Compound & Symmetry & Method & Volume [Å³ per atom] & experiment \\
\hline
La2NiPdZn & Cm & GGA-PBEsol & 20.9 & - \\
Sn3ZrO8 & Immm, #71 & r²SCAN & 12.4 & - \\
CoTi6Se2 & P-62m, #189 & r²SCAN & 15.4 & - \\
AlAg4La5 & P4/mmm, #123 & r²SCAN & 27.7 & - \\
Al4CoRuSc3 & P-6, #174 & MACE-MPA-0 (machine-learned potential) & 16.7 & - \\
Ni3Nb & Fmmm, #69 & MACE-MPA-0 (machine-learned potential) & 12.6 & Ni3Nb (Pmmn): volume = 12.44 Å³/atom (diffraction) \\
BiIn5Au6 & R32, #155 & r2SCAN+SOC & 22.8 & - \\
Cr3N & P6322 & GGA-PBEsol & 9.9 & - \\